Si₂GeO₆ [No. 21], +0.8% uniaxial strain along [100] | DFT-PBE | mean electron effective mass 0.54 m_e
ordered In₀.₇₅Ga₀.₂₅Se₀.₅S₀.₅ [No. 156], +3% biaxial strain in the (0001) plane | MACE-MPA-0+D3(BJ) (machine-learned potential) | volume 28.5 Å³/atom
ordered In₀.₇₅Ga₀.₂₅Bi [No. 215] | PET-OMat-S (machine-learned potential) | longitudinal speed of sound in a polycrystal 2.691 km/s | transverse speed of sound in a polycrystal 1.393 km/s | elastic Debye temperature 137.2 K
BaSrNbTiO₆ [No. 99], -2.4% biaxial strain in the (001) plane | SevenNet-0 (machine-learned potential) | volume 13.0 Å³/atom
GaI₃O₉ [No. 173] | HSE06@PBE | theoretical band gap 4.67 eV; vs experiment: optical gap 3.94 eV (at an unstated temperature, by optical measurement)
TiMo₅ [No. 123] | EAM (force field) | volume 15.8 Å³/atom
BiSbSe₂Te [No. 160] | PBE+D3(BJ) | theoretical smallest direct gap 0.352 eV; vs experiment: BiSbSe2Te (tetradymite solid solution, R-3m): band gap 0.3 eV (77 K, scanning tunneling spectroscopy)
In4Al2As3Sb3 [Amm2], at 3 GPa | AM05 | volume 23.0 Å³/atom
ordered SrHf₀.₅Zr₀.₅O₃ [No. 25], at 12 GPa | optB88-vdW (remark: doubtful) | theoretical smallest direct gap 3.772 eV
NbWS₂Te₂ [No. 156], -1.5% uniaxial strain along [11-20] | PBE+D3(BJ) | mean transverse strain 0.274 %
Ge₂Y₂Te₅ [No. 164], -1.5% biaxial strain in the (0001) plane | rev-vdW-DF2 | energy relative to the unstrained cell 3.381 meV/atom | mean in-plane stress, positive in tension -1.217 GPa
Cu₂CdSnO₄ [No. 99] | rVV10 | lattice constant a 3.876 Å | lattice constant c 7.745 Å | density 6.025 g/cm³ | mean distance to the nearest neighbour 2.045 Å